Computed values

formula & symmetry & measured & theory & result \\
\hline
CaZnO2 & P3m1 & - & HSE06@PBE & theoretical band gap 3.27 eV \\
O$_{2}$Se & P4$_{1}$2$_{1}$2 & O2Se (P42/mbc): volume 14.65 Å³/atom (173 K, diffraction) & SevenNet-0 (machine-learned potential) & volume 16.3 Å³ per atom \\